According to vdW-DF2, Pb2MgWO6 (Fm-3m) (on the lattice of Ba2MgWO6) has an electron effective mass of 1.11 m_e.

According to PBE, yttrium tantalate (I-4m2, #119) (remark: doubtful) has an electron effective mass of 0.50 m_e.

At the r2SCAN level, ordered Sc0.5Al0.5N (R3m, #160) shows an electron effective mass of 1.81 m_e.

At the PBEsol level, germanium carbide (R-3m, #166) (uniaxially strained by +2% along [1-100]) (remark: doubtful) shows an electron effective mass of 0.29 m_e.

According to PBEsol, 2H-zinc sulfide (at p = 5 GPa) has an electron effective mass of 0.18 m_e. In the lab, ZnS (P63mc) at ambient pressure shows an electron mass of 0.28 m_e (experimental value quoted from Madelung's 1992 compilation).

At the GLLB-SC level, cubic BaF2 (Fm-3m) shows an electron effective mass of 0.52 m_e.

According to GLLB-SC, rock-salt calcium selenide (uniaxially strained by +2.25% along [001]) (remark: doubtful) has an electron effective mass of 0.40 m_e.

At the TPSS level, potassium tetrafluoropalladate(II) (P4/mmm, #123) (remark: doubtful) shows an electron effective mass of 2.89 m_e.

At the GLLB-SC level, Pb3CdF8 (Pm-3m, #221) shows an electron effective mass of 2.32 m_e.

At the PBEsol level, 3C-silicon carbide shows an electron effective mass of 0.29 m_e. In the lab, SiC (F-43m) shows an electron mass of 0.31 m_e (zincblende).

At the LDA+SOC level, InBPSb (R3m, #160) ((0001)-plane biaxial strain: +3%, cell clamped out of plane) (remark: doubtful: the gap is so narrow that the bands may be inverted) shows an electron effective mass of 0.18 m_e.

At the PBEsol level, In3BP4 (P-43m) shows an electron effective mass of 0.27 m_e.

At the mBJ level, Al2InP2As (I-4m2, #119) (remark: doubtful) shows an electron effective mass of 0.38 m_e.

According to vdW-DF-cx, galena (lead sulfide) has an electron effective mass of 0.14 m_e. Experiment gives it an electron mass of 0.16 m_e (halite).

According to GLLB-SC, ordered CdS0.5Se0.5 (P-4m2, #115) (+2% [001] uniaxial strain, lateral dimensions fixed) has an electron effective mass of 0.13 m_e.

According to AM05, wolframite indium tantalate (P2/c, #13) (lattice fixed to that of YTaO4) (remark: doubtful) has an electron effective mass of 1.07 m_e.